Al₁₀Ta (space group Fd3̄m, #227); DFT (r2SCAN); Ta 5d PDOS at EF (states/eV/Ta atom) 0.52; Al 3p PDOS at EF (states/eV/Al atom) 0.24
C₁₄H₁₀Au₂CuN₆ (space group P2₁/c, #14); r²SCAN+rVV10; μ_0M_s 0.029 T
TaCs₂Br₂Cl₄ (space group I4/mmm, #139); r²SCAN+rVV10; convex hull distance ΔE_hull 0.0 meV/atom; energy of cohesion 3.90 eV/atom; D_calc 4.42 g/cm3; ΔEf with SOC -1.886 eV/atom
AlGaSr₃Si₂ (space group Imm2, #44); DFT (r2SCAN); shear modulus μ 35.2 GPa; Young's modulus (Y) 84.3 GPa; Poisson coefficient 0.20; D_calc 3.60 g/cm3; bulk modulus (K) 46.3 GPa; universal anisotropy index (5G_V/GR + KV/KR − 6) 0.17
C₂₀H₁₄I₂N₄O₂ (space group P1̄, #2); r²SCAN+rVV10; atomic volume 11.8 A^3/atom [measured: volume 12.58 Å³/atom (293 K, diffraction)]
BiPd₂Ca (space group Pmmn, #59); DFT (r2SCAN); calcium electric field gradient (Vzz) -1.75 ×10²¹ V/m²; Ca quadrupolar asymmetry parameter ηQ 0.46; Ca quadrupolar coupling constant CQ (absolute value) 1.72 MHz; highest Ca NQR frequency 0.361 MHz; palladium electric field gradient (Vzz) 7.00 ×10²¹ V/m²; Pd quadrupolar asymmetry parameter ηQ 0.28
ZnNiNb₂ (space group P4/mmm, #123); DFT (r2SCAN); formation energy per atom -0.11 eV/atom
ScNbCo2Sb2 (space group Pmn21); DFT (r2SCAN); E(VB) − E(VB−1) 0.13 eV
CrTeI (space group Pmmn, #59); r²SCAN+rVV10 (remark: metallic, and in good metals electrons carry most of the heat); Pugh's ratio B/G 1.40; longitudinal wave speed cL 2.94 km/s; speed of sound (transverse waves) 1.78 km/s; average sound velocity 1.97 km/s; Debye temperature TD 188 K; κL,min 0.37 W/(m K)
UY₃Li₄Se₈ (space group R3̄m, #166); DFT (r2SCAN); electron density-of-states effective mass 0.91 m_0; effective density of states in the conduction band at 300 K 2.2e+19 cm^-3; separation between the lowest conduction band and the next one of the same spin 0.00 eV; hole mass 20 m_0; mdh* 11 m_0; Nv at 300 K 8.7e+20 cm^-3
Ga₂PbSe₂S₂ (space group Cccm, #66); r²SCAN shifted to the HSE06 gap + SOC; refractive index along the a axis at 589 nm 3.05; refractive index nb at 589 nm 3.20; index of refraction along c at a wavelength of 589 nm 3.05
PuHgCl₆ (space group C2/m, #12); r²SCAN+rVV10; μ_0M_s 0.21 T
Au5Ga2Al2 (space group P-1); DFT (r2SCAN); minimum Au–Al interatomic distance 2.61 Å; minimum Au–Ga interatomic distance 2.61 Å
Y₆Te₅Se (space group C2/m, #12); r²SCAN+rVV10; per-atom electron population of the occupied Y(4d) states 2.3; per-atom electron population of the occupied Te(5s) states 1.6; DOS-weighted average of E − EF over occupied Te 5s states -12.78 eV; per-atom electron population of the occupied Te(5p) states 4.5; DOS-weighted average of E − EF over occupied Te 5p states -4.42 eV; per-atom electron population of the occupied Se(4p) states 4.4
TcCs₅O₄F₂ (space group Amm2, #38); r²SCAN+rVV10; magnetic moment 0.00 Bohr magnetons per atom
CH₃NH₃SnBr₃ (space group Pm, #6); r²SCAN+rVV10; me* 0.37 m_0